Compound  Symmetry  System  Theory  Remark  Result  expt.
silicon dicarbide  P3̄m1, trigonal  (112̄0) surface plane, 5.8 Å thin film  WC  -  vacuum work function 4.6 eV  -
TiP-type hafnium monophosphide  P6₃/mmc, hexagonal  substitutional selenium impurity at the phosphorus site (SeP) (site 2 of 2), 1-in-16 replacement  DFT-r2SCAN  -  D(E) averaged from about 0.4 eV below to about 0.4 eV above EF 0.301 states/eV per atom  -
Cu₂FeGeS₄  I4̄2m, tetragonal  substitutional antimony impurity at the germanium site (SbGe), 1-in-4 replacement  DFT-PBE  not the ground state  D(E) averaged from about 0.4 eV below to about 0.4 eV above EF 0.376 states/eV per atom; degree of spin polarisation around EF -38.01 %; net spin magnetisation per cell 15.35 μB; highest spin magnetic moment among all atomic sites 2.970 μB  -
CaZrSi₂  Amm2, orthorhombic  (0 1 0) surface plane, 10.2 Å thin film  DFT-r2SCAN  doubtful: it includes the strain energy of another functional's geometry  surface energy γ 1.6 J/m^2  -
P-aurous bromide  -  free-standing 2D crystal, 3-layer-thick film  DFT-HSE06  -  CBM depth below vacuum 3.4 eV  -
Ge₆SnC  Cm, monoclinic  -  LAK  doubtful: it includes the strain energy of another functional's geometry  enthalpy of mixing ΔH_mix from the P3m1 end members Ge₃Sn and Ge₃C 31.66 meV/atom  -
GeIn₂Te₄  R3̄m, rhombohedral  -  r2SCAN+rVV10  -  formation energy per atom -0.3 eV/atom  -
CaMg2S3O12  P63/m  -  DFT-r2SCAN  -  average volume per atom 12 Å3/atom  -
Ga₃As₂Sb  Imm2, orthorhombic  (0 1 0) surface plane, 12.3 Å thin film  DFT-PBEsol  -  CBM depth below vacuum 4.1 eV  -
AlIn  P4/mmm, tetragonal  substitutional zinc impurity at the indium site (ZnIn), 1-in-16 replacement  DFT-r2SCAN  doubtful: the k-mesh, or the interpolation on it, may be too coarse  unit-cell parameter a 3.066 Å; c 4.429 Å; volume change per atom -2.178 %  -
Sn2SeTe  P21/m  sheet, 2 layers  rev-vdW-DF2  -  CBM depth below vacuum 3.7 eV  -
TaNb₃  Fm3̄m, cubic  -  DFT-PBE  -  average volume per atom 18 Å3/atom  -
Ti₄CN  I4̄m2, tetragonal  (1 0 0) surface plane, 8.3 Å thin film  PET-OMAD-S (machine-learned potential)  -  surface energy γ 1.9 J/m^2  -
Co₃NiSi₂  P2₁/m, monoclinic  -  PET-OMat-S (machine-learned potential)  -  Hill shear modulus 99.02 GPa; VRH-averaged elastic modulus E 256.9 GPa; ν (Hill average) 0.297; longitudinal wave speed cL in a polycrystal 6.744 km/s; S-wave velocity of the polycrystalline material 3.624 km/s; Debye temperature (elastic) 546.6 K  -
Ru₂Co₅Ge₂Si₂  P3m1, trigonal  substitutional aluminum impurity at the cobalt site (AlCo) (next to 3 Co, 4 Ge, 3 Ru and 1 Si), doped with 20% aluminum  DFT (LDA)  -  D(E) averaged from about 0.4 eV below to about 0.4 eV above EF 0.878 states/eV per atom; degree of spin polarisation around EF -25.14 %; net spin magnetisation per cell 2.215 μB; highest spin magnetic moment among all atomic sites 1.113 μB  -
Fe₂PtNi₉  P3̄m1, trigonal  (0001) surface plane, 12.4 Å thin film  DFT-PBE  -  vacuum work function 5.0 eV  -
Cd₂ZnS₂Se  P3m1, trigonal  substitutional gallium impurity at the zinc site (GaZn), 1-in-4 replacement  DFT-PBEsol  doubtful: it includes the strain energy of another functional's geometry  substitution energy E_sub 0.7 eV  -
rock-salt manganous oxide  -  -  DFT-PBEsol  not the ground state  average volume per atom 10 Å3/atom  volume 10.97 Å³/atom (diffraction)
LiSbTe₂  P3̄m1, trigonal  -  DFT-PBE  -  bulk elastic modulus 31 GPa  -
RuPdGe₂  P2₁, monoclinic  -  DFT-PBE  -  unit-cell parameter a 4.885 Å; unit-cell parameter b 4.941 Å; c 5.001 Å; volumetric mass density 9.709 g/cm³; mean nearest-neighbour (NN) spacing 2.507 Å; lattice angle β of the conventional cell 91.53 degrees  -
SnGe  P6₃mc, hexagonal  substitutional phosphorus impurity at the germanium site (PGe), 1-in-18 replacement  DFT (LDA)  doubtful  D(E) averaged from about 0.4 eV below to about 0.4 eV above EF 0.138 states/eV per atom  -
rhombohedral perovskite potassium metaniobate  -  substitutional strontium impurity at the potassium site (SrK), doped with 25% strontium  DFT-PBEsol  doubtful  net spin magnetisation per cell 0.000 μB; highest spin magnetic moment among all atomic sites 0.000 μB  -
TaNbCN  R3m, rhombohedral  neutral antisite tantalum on the niobium sublattice (TaNb), 28-atom host supercell  TPSS  -  D(E) averaged from about 0.4 eV below to about 0.4 eV above EF 0.296 states/eV per atom  -
Cd3ZnSe2Te2  Cmm2  -  Stillinger-Weber (force field)  -  bulk elastic modulus 52 GPa  -